Simulation summary

[BEEF-vdW] beta-arsenic telluride (R-3m, No. 166), -1.6% biaxial strain in the (0001) plane (remark: without LO-TO splitting): highest phonon wavenumber at q = 0 (without LO–TO splitting) = 200 cm^-1; vs experimental value: unstrained As2Te3 (R-3m): highest zone-centre phonon = 198.3 cm⁻¹ (powder, 295 K, Raman scattering)
[HSE06] Ge1 Pt5 (C2/m, No. 12) (remark: without LO-TO splitting): highest phonon wavenumber at q = 0 (without LO–TO splitting) = 255 cm^-1
[r²SCAN] LaSeF (P63/mmc): ΔE_f = -3.35 eV per atom
[rVV10] Hf1 Se10 Zr4 (P-3m1, No. 164) (remark: without LO-TO splitting): highest phonon wavenumber at q = 0 (without LO–TO splitting) = 248 cm^-1
[PBE0] Mg2In3AlO8 (R-3m): calculated E_g (direct) = 4.488 eV
[vdW-DF3-opt2] O7 Si2 Sr1 Zr1 (C2, No. 5): mean atomic volume = 13.0 Å^3/atom; vs experimental value: O7 Si2 Sr1 Zr1 (P21/c): volume = 13.28 Å³/atom (295 K, diffraction)
[mTASK] La4Se3SCl4 (Pm), -1.2% biaxial strain in the (001) plane: calculated energy gap = 2.73 eV
[PBEsol] Ge1 Ta1 (Cmcm, No. 63), on the lattice of HfGe: mean density of states in a window of roughly ±0.2 eV centred on E_F = 0.685 states/eV per atom, Drude plasma energy ħω_p averaged over directions = 5.214 eV, direction-averaged ρλ = 10.01 10⁻¹⁶ Ω m²
[HSE06] Fe5 Ir1 (Cmmm, No. 65): net magnetic moment μ = 2.62 Bohr magnetons per atom
[PBEsol] Fe1 Pd2 Pt1 (Fmmm, No. 69): mean atomic volume = 14.1 Å^3/atom
[HSE06] Pb3Si2C3 (Fmm2): mean atomic volume = 19.5 Å^3/atom
[DD-RSH-CAM] Cd1 F6 Na2 Zn1 (Fm-3m, No. 225): calculated energy gap = 9.47 eV
[HSE06+D3(BJ)] Bi1 I1 Zn1 (Cmcm, No. 63), on the lattice of ZnSbI: calculated E_g (direct) = 0.505 eV
[MACE-MPA-0 (machine-learned potential)] Ag1 Al1 In1 La1 (F-43m, No. 216): mean atomic volume = 23.2 Å^3/atom
[PBEsol] Ga1 La2 Ni1 (R3m, No. 160): mean density of states in a window of roughly ±0.2 eV centred on E_F = 0.919 states/eV per atom, average electron speed at the Fermi level = 3.005 10⁵ m/s, VRH shear modulus G = 25.70 GPa, aggregate Young's modulus Y (VRH) = 61.80 GPa, second-order elastic constant C11 = 99.43 GPa, second-order elastic constant C12 = 37.15 GPa
[MS2] MnNiPdO6 (P312) (remark: doubtful: it includes the strain energy of another functional's geometry): ΔE_f = -1.18 eV per atom
[PBEsol] Cl6 Rb2 Se1 (Fm-3m, No. 225): static relative permittivity = 8.3
[HSE06] Cu1 Sn4 (Ccce, No. 68): mean atomic volume = 24.0 Å^3/atom
[HISS] B1 In3 N3 P1 (P3m1, No. 156): calculated E_g (direct) = 0.684 eV
[r²SCAN-L] Cu1 Hf1 In1 Se3 (Cmcm, No. 63): electron effective mass = 0.40 m_0
[r²SCAN] Si1 Ta1 (P-6m2, No. 187): mass density = 10.92 g/cm^3, mean nearest-neighbour distance = 2.652 Å, unit-cell edge length a = 3.036 Å, c = 3.981 Å, ⟨d⟩ from the Si site to its 6 NNs = 2.652 Å
[PET-OMat-S (machine-learned potential)] Co4 Ir1 (R-3m, No. 166): ΔE_f = 0.07 eV per atom
[HSE06+D3(BJ)] titanium trichloride (TiCl3) (R-3, No. 148), at 3 GPa: mean atomic volume = 21.0 Å^3/atom; vs experimental value: TiCl3 (R-3) at ambient pressure: volume = 24.04 Å³/atom (diffraction)
[r²SCAN] Cd4 S1 Se2 Te3 Zn2 (P1, No. 1), +2% biaxial strain in the (100) plane, other dimensions held: wavenumber of the lowest-lying optical phonon at the Brillouin zone centre (negative if imaginary) = 37.82 cm^-1